Computed values

Within GFN1-xTB (tight binding), ordered Si0.25Ge0.75 (R-3m, no. 166) is found to have a mean atomic volume of 23.7 Å³/atom.
Within PET-OMat-S (machine-learned potential), Cu2HgSSnTe3 (Cm, no. 8) (under 4.5 GPa) is found to have a mean atomic volume of 26.4 Å³/atom.
Within PET-OMat-S (machine-learned potential), ordered ScZr0.5Ti0.5In (P-3m1, no. 164) is found to have a mean atomic volume of 21.9 Å³/atom.
AsBi4Ga3In2 (R3m, no. 160) was studied in DFT (PBEsol), where its mean atomic volume equals 32.2 Å³/atom.
Within DFT (PBEsol), Rh2AgIn (P4/mmm) is found to have a mean atomic volume of 15.7 Å³/atom.
Within MACE-MPA-0 (machine-learned potential), CaGaO5Ta (C2/c, no. 15) is found to have a mean atomic volume of 13.5 Å³/atom.
A15 GeNb3 (Pm-3n, no. 223) (uniaxial strain ε = +1.5% along [110]) was studied in r2SCAN meta-GGA, where its mean atomic volume equals 17.1 Å³/atom. Experiment gives unstrained GeNb3 (Pm-3n) a volume of 17.25 Å³/atom (diffraction).
Within LAK, AlSb (P63/mmc) is found to have a mean atomic volume of 24.1 Å³/atom. Experiment gives AlSb (F-43m) a volume of 28.86 Å³/atom (diffraction).
Within HSE06 hybrid DFT, Heusler Ni2SnV (Fm-3m, no. 225) is found to have a mean atomic volume of 13.9 Å³/atom. In the lab, Ni2SnV (Fm-3m) shows a volume of 13.74 Å³/atom (diffraction).
GaPSZn (R3m, no. 160) was studied in r2SCAN meta-GGA, where its mean atomic volume equals 20.0 Å³/atom.
wurtzite AsB (P6_3mc, no. 186) (under biaxial strain of -0.5% in the (10-10) plane) was studied in GFN1-xTB (tight binding), where its mean atomic volume equals 13.0 Å³/atom. In the lab, unstrained AsB (F-43m) shows a volume of 13.63 Å³/atom (diffraction).
Within r2SCAN meta-GGA, Na2O2Zn (I4/mmm, no. 139) is found to have a mean atomic volume of 14.1 Å³/atom.
Within DFT (PBEsol), K2Se (Fdd2, no. 43) is found to have a mean atomic volume of 35.0 Å³/atom. In the lab, K2Se (Fm-3m) shows a volume of 37.69 Å³/atom (diffraction).
coesite (O2Si) (under biaxial strain of -0.5% in the (010) plane) was studied in DFT (PBEsol), where its mean atomic volume equals 11.5 Å³/atom. In experiments on unstrained O2Si (C2/c), the volume is 11.38 Å³/atom (diffraction).
Within DFT (PBEsol), GeHInSr (P3m1, no. 156) is found to have a mean atomic volume of 21.1 Å³/atom.
Cu3Al3SeS5 (P31m) was studied in HSE06 hybrid DFT, where its mean atomic volume equals 19.4 Å³/atom.
LiBa4CuC2O10 (I-42m) (-0.75% uniaxial strain along [100]) was studied in HSE06 hybrid DFT, where its mean atomic volume equals 14.1 Å³/atom.
Within MS-PBEl, AlBiMg2O6 (R3, no. 146) is found to have a mean atomic volume of 11.0 Å³/atom.
Cl5F3Pd2 (Cm, no. 8) was studied in PET-MAD-S 1.6 (machine-learned potential), where its mean atomic volume equals 19.3 Å³/atom.
Within DFT (PBEsol), O2Sr (C2/c, no. 15) (under 7.5 GPa) is found to have a mean atomic volume of 12.8 Å³/atom. Experimentally, O2Sr (I4/mmm) at ambient pressure has a volume of 13.76 Å³/atom (diffraction).
Within DFT (PBEsol), Al3Cu3NbTa (P4mm, no. 99) (under biaxial strain of +3% in the (001) plane) is found to have a mean atomic volume of 14.9 Å³/atom.
Within AM05, Al7Ni (C2/m, no. 12) is found to have a mean atomic volume of 14.9 Å³/atom.
Within HSE06 hybrid DFT, PdPt3 (I4/mmm, no. 139) (under biaxial strain of +1.5% in the (001) plane) is found to have a mean atomic volume of 15.1 Å³/atom.
ordered Ba2Se0.5S2.5 (Cm, no. 8) was studied in PET-OMAD-S (machine-learned potential), where its mean atomic volume equals 28.9 Å³/atom.